Pd2SrAs2 (No. 139) / HSE / volume 20 A^3/atom
γ-MoC (P-6m2) / DFT-LDA / volume 10 A^3/atom
CuSrLiCl6 (No. 149) / HISS / volume 24 A^3/atom
Ga2AgLiTe4 (No. 121) / DFT-LDA / volume 28 A^3/atom
SiGe (P-3m1), -0.75% biaxial strain in the (0001) plane / GGA-PBEsol / volume 21 A^3/atom
ordered Ta0.5Nb1.5Mn (No. 42) / MACE-MPA-0 (machine-learned potential) / volume 16 A^3/atom
Rh3Ti (No. 166) / GGA-PBEsol / volume 14 A^3/atom [observed: Rh3Ti (Pm-3m): volume = 13.96 Å³/atom (diffraction)]
NbTa2C3 (C2/m) / r²SCAN+SOC / volume 11 A^3/atom
trigonal Se (P3121) / r²SCAN+D3(BJ) / volume 27 A^3/atom [observed: volume = 26.10 Å³/atom (diffraction)]
In3Tl2Cl2Br3 (No. 8) / BEEF-vdW / volume 38 A^3/atom
ordered Ba2Sb0.25As0.75 (No. 38) / SevenNet-l3i5 (machine-learned potential) / volume 41 A^3/atom
AlGaScN3 (No. 107), under uniaxial strain of +0.8% in the [001] direction / r²SCAN / volume 10 A^3/atom
LiO8 (F222) / GGA-PBEsol / volume 10 A^3/atom
K2BeO2 (I4/mmm) / MACE-MPA-0 (machine-learned potential) / volume 19 A^3/atom
Pd2NiMg (No. 123) / GGA-PBEsol / volume 14 A^3/atom
In3Ga2P4As (Imm2), -1% biaxial strain in the (001) plane / GGA-PBEsol / volume 23 A^3/atom
thallium oxychloride (No. 59) / SCAN+rVV10 / volume 21 A^3/atom
CuIrTi (No. 63), at a pressure of 5 GPa / HSEsol / volume 13 A^3/atom
NaLaOSe (No. 129) / DFT-LDA / volume 20 A^3/atom
RhPd (I41/amd) / PET-OMat-S (machine-learned potential) / volume 15 A^3/atom
Ga2ZrSi (No. 123) / DFT-LDA / volume 16 A^3/atom
ordered SrZn0.5Cd1.5SnSi (No. 5) / HSE / volume 25 A^3/atom
Zn2HgBiI3 (Pm) / DFT-LDA / volume 37 A^3/atom
La4S2TeSeH4 (No. 12), under biaxial strain of +2.4% in the (001) plane / PET-MAD-S 1.6 (machine-learned potential) / volume 21 A^3/atom
InCu2 (No. 63) / MACE-MPA-0 (machine-learned potential) / volume 15 A^3/atom
hafnium diantimonide (No. 139) / optB88-vdW / volume 24 A^3/atom [observed: HfSb2 (Pnnm): volume = 24.00 Å³/atom (diffraction)]
NbSi (No. 198) / MACE-MPA-0 (machine-learned potential) / volume 16 A^3/atom
HfSc2BaO6 (No. 146) / r²SCAN+D3(BJ) / volume 13 A^3/atom
MoPt2-type Pt2V, under biaxial strain of -2.25% in the (010) plane / r²SCAN+SOC / volume 14 A^3/atom [observed: unstrained Pt2V (Immm): volume = 14.39 Å³/atom (diffraction)]
PtAu (P-3m1) / BEEF-vdW / volume 17 A^3/atom
In3BN3P (No. 156), under biaxial strain of -1% in the (11-20) plane / MACE-MPA-0 (machine-learned potential) / volume 15 A^3/atom
B2 HfCo / r²SCAN-L / volume 16 A^3/atom [observed: volume = 15.84 Å³/atom (diffraction)]